- SnCd2Pb4Te7 in R3m: r²SCAN (remark: doubtful: the gap is so narrow that the bands may be inverted) CBM effective mass 0.14 mₑ
- RhIrCuW in I-4m2: HSE06 volume 13.7 Å³ per atom
- AlZn2Cu in I-4m2: PBEsol product of resistivity and electron mean free path in the ab plane 6.755 10⁻¹⁶ Ω m², ρ × λ parallel to the c axis 7.506 10⁻¹⁶ Ω m²
- W2Mo2SeS7 in P1: r²SCAN+D3(BJ) D_calc 6.537 g/cm³, average nearest-neighbor distance 2.409 Å, lattice parameter a 6.373 Å, lattice parameter b 6.373 Å, c-axis lattice parameter 6.497 Å, average distance from Se to its 3 nearest neighbors 2.524 Å
- AgSrO2 in P4/mmm, uniaxially strained by +0.8% along [001]: HSE06 volume 15.0 Å³ per atom
- CdAgPdBa in R3m: HSE06 volume 27.6 Å³ per atom
- Cu4TiAgPt4 in Pmmm: PET-OMat-S (machine-learned potential) (remark: without LO-TO splitting) top zone-centre optical mode 250 cm-1
- PtTa in Pmma, uniaxially strained by +1% along [001]: HSE06 (remark: without LO-TO splitting) top zone-centre optical mode 181 cm-1
- ordered W0.5Mo0.5SiC2 in P3m1: OFR2 average DOS within approximately ±0.2 eV of the Fermi level 0.399 states/eV per atom
- Hf3Zr3AuSn in R3: HSE06 volume 21.3 Å³ per atom
- Sb2O2Se in I4/mmm: HSE06 calculated energy band gap 0.60 eV
- InNaSe2 in R3m: r²SCAN0 calculated energy band gap 2.87 eV
- FeMgF6 in R-3: r²SCAN c-axis lattice parameter 13.21 Å, D_calc 3.340 g/cm³, average nearest-neighbor distance 1.852 Å
- calcium fluorotitanate in Fm-3m: LDA volume 16.7 Å³ per atom; vs measured: CaTiF6 (R-3m): volume = 16.99 Å³/atom (diffraction)
- TaFeF6 in Fm-3m, uniaxially strained by -2% along [001]: PBEsol average DOS within approximately ±0.2 eV of the Fermi level 0.579 states/eV per atom, DOS spin polarization near E_F -100 %, largest on-site spin moment 3.247 μB, elastic strain energy 2.978 meV per atom, uniaxial tensile stress (negative in compression) -3.240 GPa
- Au3Pt in C2/m, -2.4% (001) biaxial strain: EAM (force field) (remark: without LO-TO splitting) top zone-centre optical mode 142 cm-1
- Al5Hf in Cmmm, uniaxially strained by +2% along [001]: r²SCAN (remark: without LO-TO splitting) top zone-centre optical mode 319 cm-1
- Sn2Au2LaBa in C2/m: BEEF-vdW average DOS within approximately ±0.4 eV of the Fermi level 0.493 states/eV per atom
- Hf4ZnGaC2 in P-6m2: PBEsol intrinsic resistivity at 300 K 40.1 μΩ cm
- AlBAs2 in P-4m2, uniaxially strained by -1.6% along [001]: r²SCAN average lateral strain 0.468 %
- ordered GaTe0.25Se0.25S0.5 in Cm: LDA volume 23.9 Å³ per atom
- BiSb3SSeTe4 in Cm: r²SCAN+D3(BJ) average distance from Sb to its 6 nearest neighbors 2.997 Å, average distance from Bi to its 6 nearest neighbors 3.134 Å
- Li4OI2 in I4/mmm: PBEsol volume 17.9 Å³ per atom
- Al3InN3As in R3m: r²SCAN lattice parameter a 3.384 Å, c-axis lattice parameter 34.58 Å, D_calc 4.541 g/cm³, average nearest-neighbor distance 1.999 Å, distance from aluminum to the closest atom in its first coordination shell 1.845 Å, longest Al bond length in the first coordination shell 2.024 Å
- Sn7Ge6PbSi2 in Pm: HSE06 volume 28.6 Å³ per atom
- CdHgZnSe3 in Cm: PBEsol+D3(BJ) (remark: doubtful: it includes the strain energy of another functional's geometry) formation energy per atom -0.39 eV/atom
- rhombohedral dibismuth tritelluride in R-3m, uniaxially strained by -2.4% along [1-100]: PET-OMat-S+D3(BJ) (machine-learned potential) (remark: without LO-TO splitting) top zone-centre optical mode 146 cm-1; vs measured: unstrained Bi2Te3 (rhombohedral, R-3m): highest zone-centre phonon = 133 cm⁻¹ (300 K, Raman)
- Hf2Ti2SSe7 in P3m1, -1% biaxial strain in the (0001) plane: rVV10 (remark: without LO-TO splitting) top zone-centre optical mode 309 cm-1
- Ni6Zr2HfSc3 in C2/m, +2% (001) biaxial strain: r²SCAN average DOS within approximately ±0.4 eV of the Fermi level 0.785 states/eV per atom, elastic strain energy 6.082 meV per atom, ⟨σ_∥⟩ (tension positive) 2.881 GPa
- GaZn2LiO4 in I-42m: HISS calculated energy band gap 4.59 eV
- Zn2Cs in Imma, at the lattice parameters of CsHg2: r²SCAN+SOC average DOS within approximately ±0.2 eV of the Fermi level 0.543 states/eV per atom
- AgIr3Ru2 in P4/mmm: HSE06 K_0 281 GPa